NaCl-type ZnTe by PBEsol (remark: without LO-TO splitting) → top optical phonon 88 cm-1; vs experiment: ZnTe (zinc blende, F-43m): highest zone-centre phonon = 177 cm⁻¹ (single crystal, 300 K, off-resonance Raman)
NaCl-type NaBr, +3% biaxial strain in the (001) plane by PW91 (remark: without LO-TO splitting) → top optical phonon 145 cm-1; vs experiment: NaBr (Fm-3m): highest zone-centre phonon = 135 cm⁻¹ (film, far-infrared transmission)
Ba4Ta2O9 (P6_3/m) by PET-OMAD-S (machine-learned potential) (remark: without LO-TO splitting) → top optical phonon 778 cm-1
AlMoN2 (P-3m1) by PET-OMat-S (machine-learned potential) (remark: without LO-TO splitting) → top optical phonon 723 cm-1